According to DFT-PBEsol, the (010) surface of HfZrTiN3 (Imm2) (4.4 Å film) has a surface formation energy of 1.62 J m⁻².
At the PET-OMat-S (machine-learned potential) level, intermetallic Fe₂PtPd (Pmmm, No. 47) shows a shear modulus (VRH average) of 124.1 GPa, a Young's modulus (Voigt–Reuss–Hill average) of 188.3 GPa, a Poisson's ratio (Voigt–Reuss–Hill average) of -0.241, a longitudinal sound velocity v_l (polycrystalline) of 3.984 km/s, an aggregate shear-wave velocity V_S of 3.079 km/s and an elastic-constant Debye temperature T_D of 415.3 K.
According to DFT-HSE06, the (100) face of aluminum niobate (AlNbO₄) (P2₁, No. 4) (14.6 Å slab) has an ionization potential (IP) of 8.61 eV.
At the DFT-PBE level, Ba₂Zr₆BCl₁₇ (I4/m, No. 87) shows a theoretical width of the largest electronic gap close to E_F of 1.303 eV and a theoretical occupied-unoccupied gap of 1.088 eV.
According to DFT-PBE, neutral Liᵢ in antifluorite magnesium silicide (in the silicon-rich limit, using a cell of 24 atoms) has a formation enthalpy of 0.03 eV.
According to SCAN, neutral V_Pt (site 3 of 3) in Pt₃S₂Se₄ (P3m1, No. 156) (cell size N_atoms = 36) has a density of states within about 0.4 eV of the Fermi energy of 0.328 states/eV per atom.
According to r²SCAN+D4, hexagonal cesium cadmium bromide (101̄0) (19.8 Å slab) has an ionization potential (IP) of 6.08 eV.
According to DFT (LDA), a nanosheet of gallium selenide (GaSe) has an ionization potential (IP) of 5.51 eV.
In experiments on BN (P63mc), the formation enthalpy is -262 kJ/mol (w-BN (wurtzitic), 298 K, derived from measured w-BN to h-BN transformation enthalpy, differential scanning calorimetry). According to revPBE, w-BN (P63mc) (remark: doubtful: it includes the strain energy of another functional's geometry) has a formation enthalpy of -1.04 eV/atom.
At the DFT-r2SCAN level, MgCdSe₂ (magnesium cadmium selenide) (Pmn2₁, No. 31) (remark: doubtful: it includes the strain energy of another functional's geometry) shows a formation enthalpy of -1.11 eV/atom.
According to DFT-r2SCAN, Ga_Mg in MgCdHgTe₃ (magnesium cadmium mercury telluride) (P3m1, No. 156) (1 in every 4 substituted) (remark: doubtful: the moment doesn't fit the electron count, so bands are partly filled on this k-mesh) has a M_tot per cell of 0.555 μB and a largest local spin magnetic moment μ_spin of 0.131 μB.
Measurements on Lu2O3 (I213) find a volume of 14.02 Å³/atom (diffraction). At the DFT-PBE level, hexagonal lutetium oxide shows a volume of 12.7 Å3/atom.
When H4SnN2F2 (C2/m) is measured, the volume is 9.46 Å³/atom (293 K, diffraction). According to rev-vdW-DF2, H₄SnN₂F₂ (C2/m, No. 12) has a volume of 9.5 Å3/atom.
According to DFT-PBE, neutral Inᵢ in InAlN₂ (indium aluminum nitride) (P3m1, No. 156) (relative to the pure elements, supercell of 36 atoms) (remark: doubtful: it includes the strain energy of another functional's geometry) has a formation enthalpy of 9.03 eV.
According to rev-vdW-DF2, Pt3SSe5 (P3m1) has a density of states within about 0.4 eV of the Fermi energy of 0.243 states/eV per atom.
At the DFT-PBE level, La_Lu in intermetallic Lu₂CoAl₈ (Cmmm, No. 65) (1 in every 6 substituted) (remark: doubtful: it includes the strain energy of another functional's geometry) shows an energy of substitution of 0.82 eV.
At the DFT-PBEsol level, the (112̄0) face of GaAlN₂ (gallium aluminum nitride) (P3m1, No. 156) (4.7 Å slab) shows a conduction band minimum below the vacuum level of 3.90 eV.
According to PET-MAD-S 1.6 (machine-learned potential), neutral V_W in hexagonal tungsten mononitride (P6̄m2, No. 187) (in the nitrogen-rich limit, using a cell of 36 atoms) has a formation enthalpy of -3.34 eV.
At the DFT-PBE level, intermetallic PtSn₄ (001) (Ccce, No. 68) (9.8 Å slab) shows a density of states within about 0.2 eV of the Fermi energy of 0.538 states/eV per atom.
At the DFT-PBEsol level, intermetallic Li₂AgPb (F4̄3m, No. 216) shows a density of states within about 0.2 eV of the Fermi energy of 0.265 states/eV per atom and an average v_F of 10.18 10⁵ m/s.
At the DFT-PBE level, Mg₃CdO₄ (magnesium cadmium oxide) (Pm3̄m, No. 221) shows a volume of 10.9 Å3/atom.
At the DFT-PBE level, the (110) surface of PbSnO3 (Cmcm) (12.4 Å film) (remark: doubtful: it includes the strain energy of another functional's geometry) shows a surface formation energy of 0.74 J m⁻².
At the r²SCAN+rVV10 level, Mg₆CdZnO₈ (magnesium cadmium zinc oxide) (P4/mmm, No. 123) shows a theoretical width of the largest electronic gap close to E_F of 1.989 eV and a theoretical occupied-unoccupied gap of 1.989 eV.
At the PBE+D3(BJ) level, neutral V_Zn in zinc oxide (ZnO) (Immm, No. 71) (biaxially strained by -1% in the (110) plane, supercell of 32 atoms, oxygen-rich) (remark: doubtful: it includes the strain energy of another functional's geometry) shows a formation enthalpy of 1.27 eV.
At the DFT (LDA) level, PbHfSi₃O₉ (P6̄c2, No. 188) shows a m_h* (harmonic average over directions) of 1.136 m_0.
At the DFT-PBE level, GaAlAsSb (112̄0) (P3m1, No. 156) (8.4 Å slab) (remark: doubtful: it includes the strain energy of another functional's geometry) shows a surface formation energy of 0.41 J m⁻².
As measured, KTaO3 (Pm-3m) has a band gap of 3.6 eV (powder, diffuse reflectance absorption spectroscopy). According to HSE06@PBE, cubic potassium tantalate (remark: doubtful: the result may have an error that comes from the set-up or the analysis) has a theoretical energy gap of 3.96 eV.
According to HSE06@PBE, tetragonal barium peroxide (001) (3.4 Å slab) has a conduction band minimum below the vacuum level of 1.12 eV.
At the DFT-PBE level, the (100) face of Sr₂ZrTiO₆ (strontium zirconium titanium oxide) (I4/m, No. 87) (8.4 Å slab) shows a conduction band minimum below the vacuum level of 3.17 eV.
At the DFT-PBEsol level, intermetallic PtNi₂ (100) (Immm, No. 71) (6.7 Å slab) shows a density of states within about 0.2 eV of the Fermi energy of 1.644 states/eV per atom, a spin polarization around the Fermi energy of -70.61 % and a largest local spin magnetic moment μ_spin of 0.872 μB.
According to DFT (LDA), neutral V_Si (next to 1 Ge and 3 Si) in GeSi₃ (R3m, No. 160) (cell size N_atoms = 28) (remark: doubtful: the moment doesn't fit the electron count, so bands are partly filled on this k-mesh) has a M_tot per cell of 0.665 μB and a largest local spin magnetic moment μ_spin of 0.044 μB.
According to DFT-r2SCAN, neutral Pb_As (8-fold site) in Mg₄PbP₂As₂ (P4/mmm, No. 123) (relative to the pure elements, supercell of 36 atoms) has a formation enthalpy of 2.41 eV.